| compound | symmetry | system | method | remark | result | experimental value |
|---|---|---|---|---|---|---|
| ordered CuTa₀.₅Nb₀.₅O₃ | No. 146 | - | GW (G0W0 from PBE) | - | calculated minimum direct band gap 1.036 eV | - |
| Cs₂AuSbI₆ | No. 123 | - | PBEsol | doubtful | N(EF) 0.214 states/eV per atom | - |
| ordered Hf₀.₂₅Ti₀.₇₅O₂ | No. 21 | uniaxially strained by -1.2% along [010] | LDA | - | calculated band gap 2.18 eV | - |
| wurtzite BN | - | uniaxially strained by +1.5% along [0001] | PBE | - | directional harmonic mean hole mass ⟨1/mh*⟩⁻¹ 0.686 m_0; ΔE vs. the undeformed cell 4.050 meV per atom; longitudinal stress in uniaxial tension (+) or compression (−) 14.19 GPa | - |
| M'-YTaO₄ | No. 13 | (001) in-plane biaxial strain of +2.4% | PET-MAD-S 1.6 (machine-learned potential) | - | mean atomic volume 12.6 Å^3/atom | unstrained YTaO4 (P2/c): volume = 12.25 Å³/atom (diffraction) |
| Mg5Cd3S8 | P-4 | -0.5% uniaxial strain along [100] | PBEsol | - | c-axis lattice parameter 11.47 Å; density 3.185 g/cm3; mean nearest-neighbour (NN) spacing 2.458 Å; shortest center-to-vertex distance in the S coordination polyhedron 2.440 Å; maximum first-shell bond length around sulfur 2.527 Å; average lateral strain 0.211 % | - |
| WRe₃S₃Se₅ | No. 6 | - | r²SCAN+rVV10 | doubtful: it includes the strain energy of another functional's geometry | E_f -0.40 eV per atom | - |
| C49 TiSi2 | Cmcm | -1% uniaxial strain along [010] | LDA | - | density of states N(E) averaged over approximately EF ± 0.2 eV 0.268 states/eV per atom | - |
| Mg2H2O3 | - | sheet | HSE06@PBE | - | electron affinity 0.89 eV | - |
| Fe₂CoNi | No. 123 | (001) in-plane biaxial strain of +0.5% | LDA | - | mean atomic volume 10.1 Å^3/atom | - |
| Cs₂PbGeI₆ | No. 225 | (001) in-plane biaxial strain of +1% | HSE06@PBE | - | calculated band gap 1.21 eV | - |
| RuTiS₄ | No. 65 | - | PBEsol | - | density 4.268 g/cm3; mean nearest-neighbour (NN) spacing 2.328 Å; a-axis length 7.835 Å; unit cell dimension b 7.891 Å; c-axis lattice parameter 3.488 Å; average nearest-neighbor distance at the 6-coordinate Ti site 2.381 Å | - |
| Cs₂LiGaI₆ | No. 123 | - | SevenNet-l3i5 (machine-learned potential) | - | mean atomic volume 42.1 Å^3/atom | - |
| Hf₂Mo₂CN₃ | No. 187 | +3% strain along [11-20], no Poisson relaxation | PBEsol | - | density of states N(E) averaged over approximately EF ± 0.2 eV 0.505 states/eV per atom; ΔE vs. the undeformed cell 13.32 meV per atom; longitudinal stress in uniaxial tension (+) or compression (−) 12.74 GPa | - |
| CuBiTe2 | R-3m | - | r²SCAN+rVV10 | - | density of states N(E) averaged over approximately EF ± 0.2 eV 0.262 states/eV per atom; Fermi velocity averaged over the Fermi surface 6.163 10⁵ m/s | - |
| Ta₅NbN₆ | No. 8 | - | PBEsol | doubtful | density of states N(E) averaged over approximately EF ± 0.4 eV 0.119 states/eV per atom | - |
| CdHgSnTe₄ | No. 82 | - | PBE | - | lowest optical phonon frequency at Γ (imaginary shown as negative) 37.60 cm⁻¹ | - |
| PbCdTe₂ | No. 166 | - | PBE | without LO-TO splitting | ω_max(Γ) 106 cm⁻¹ | - |
| face-centered cubic Na | - | - | PBEsol | - | density 1.049 g/cm3 | Na (Im-3m): density = 0.9712 g/cm³ (298 K) |
| alpha-GeSe | No. 62 | - | LDA | - | mean atomic volume 21.8 Å^3/atom | volume = 22.91 Å³/atom (diffraction) |
| ZnGe2HfO5 | P3m1 | - | r²SCAN+rVV10 | - | lowest optical phonon frequency at Γ (imaginary shown as negative) 13.08 cm⁻¹ | - |
| InGa3S4 | P3m1 | - | PET-OMat-S+D3(BJ) (machine-learned potential) | - | C44 10.80 GPa; Poisson's ratio (Voigt–Reuss–Hill average) 0.240 | - |
| Ba2CeRuO6 | Fm-3m | - | SevenNet-0 (machine-learned potential) | - | mean atomic volume 15.4 Å^3/atom | - |
| SnSiGe2 | R3m | - | PBEsol | doubtful | density of states N(E) averaged over approximately EF ± 0.2 eV 0.056 states/eV per atom | - |